DFT results

Crystal & Symmetry & Case & Theory & Remark & Result & experiment \\
\hline
Zr3TiPt4Pd8 & I4/mmm & - & PBEsol & - & ΔE$_f$ -0.89 eV/atom & - \\
Zn$_2$GeTe$_4$ & I-42m, tetragonal & neutral Ge vacancy defect, 35-atom cell & r2SCAN50 & - & computed largest spacing between adjacent energy levels near the Fermi level 3.691 eV; computed HOMO-LUMO gap 3.691 eV & - \\
Ca5Ir3O12 & P-62m & C substituting for O (4-fold site), 1 in 24 & HSE06 & - & D(E) averaged from about 0.4 eV below to about 0.4 eV above E$_F$ 0.251 states/eV per atom & - \\
VMo$_7$ & R-3m, rhombohedral & Nb substituting for vanadium, 1 in 4 & r²SCAN & - & length of lattice vector a 8.874 angstrom; c-axis lattice parameter 10.88 angstrom; mean distance between the dopant and its 8 nearest neighbours 2.739 angstrom; relative change in volume per atom 0.926 % & - \\
CaLa$_4$Te$_5$ & I4/mmm, tetragonal & neutral La-on-Ca antisite, 50-atom cell, from the pure elements & HSE06 & doubtful: it includes the strain energy of another functional's geometry & energy of formation -0.01 eV & - \\
MgZrPd$_2$(110) surface & P4/mmm, tetragonal & 9.1 Å film & mBEEF & doubtful: it includes the strain energy of another functional's geometry & surface energy γ 1.21 J/m² & - \\
LaSnO$_2$Br & Fmm2, orthorhombic & - & HSE06 & - & ΔE$_f$ -2.39 eV/atom & - \\
NbMoCo$_2$Si$_2$ & Pmn2$_1$, orthorhombic & - & AM05 & - & D(E) averaged from about 0.4 eV below to about 0.4 eV above E$_F$ 0.641 states/eV per atom & - \\
CsLiMgS2 & C2/m & P substituting for S (5-fold site), 1 in 12 & M11 & - & computed HOMO-LUMO gap 6.389 eV; total spin moment per cell 1 Bohr magnetons; maximum atom-resolved spin moment 0.351 Bohr magnetons & - \\
Al$_6$AsSb$_5$ & C2, monoclinic & - & HSE06 & - & atomic volume 28.2 Å³ per atom & - \\
chalcopyrite AgInS2 & I-42d & - & PBEsol & - & length of lattice vector a 5.804 angstrom; c-axis lattice parameter 11.33 angstrom & a = 5.876, c = 11.201 Å (X-ray diffraction) \\
Ca$_2$Zn$_6$Si$_3$ & P31m, trigonal & neutral Zn vacancy defect (4-fold site), 33-atom cell, from the pure elements & r²SCAN & doubtful: it includes the strain energy of another functional's geometry & energy of formation 1.28 eV & - \\
Co$_2$HfSi$_2$ & I4/mmm, tetragonal & Ag substituting for Co, 1 in 10 & PBEsol & - & ΔE$_{sub}$ 2.54 eV & - \\
GdRuSi & P4/nmm, tetragonal & - & LDA & - & computed bandgap 0.00 eV & - \\
Ni3In7 & Im-3m & Mg substituting for In (4-fold site), 1 in 28 & r2SCAN+rVV10+SOC & doubtful: it includes the strain energy of another functional's geometry & ΔE$_{sub}$ 0.06 eV & - \\
Ni$_6$ZnSn & P-6m2, hexagonal & Fe substituting for Ni (site 2 of 2), 1 in 18 & r²SCAN & doubtful & total spin moment per cell 7.095 Bohr magnetons & - \\
PbTe$_2$(010) surface & Pnnm, orthorhombic & 11.8 Å film & PBEsol & - & mean NN distance 2.861 angstrom; separation of the film's two opposite outermost atomic planes 8.762 angstrom; shortest nearest-neighbor distance 2.731 angstrom & - \\
Mo$_5$Ag & C2/m, monoclinic & - & PET-MAD-S 1.6 (machine-learned potential) & without LO-TO splitting & maximum zone-center phonon frequency (no LO-TO splitting) 261 cm^-1 & - \\
Pt$_2$Pd$_7$ & P-31m, trigonal & - & HSE06 & - & D(E) averaged from about 0.4 eV below to about 0.4 eV above E$_F$ 1.257 states/eV per atom & - \\
Sc3Co2Pd & P4/mmm & (110) surface, 8.9 Å film & HSE06 & - & computed bandgap 0.00 eV & - \\
MnAg$_3$S$_4$ & I-42m, tetragonal & - & SevenNet-0 (machine-learned potential) & - & atomic volume 22.3 Å³ per atom & - \\
Ti$_2$V$_4$MoWSi$_4$ & Cm, monoclinic & - & HSE06 & - & computed bandgap 0.00 eV & - \\
LaPt2Ge & Cmcm & - & HLE17 & - & D(E) averaged from about 0.2 eV below to about 0.2 eV above E$_F$ 0.920 states/eV per atom & - \\
Pt$_2$SSe$_3$ & Pm, monoclinic & 2D sheet, 2 layers & r2SCAN+rVV10 & doubtful & CBM depth below vacuum 4.98 eV & - \\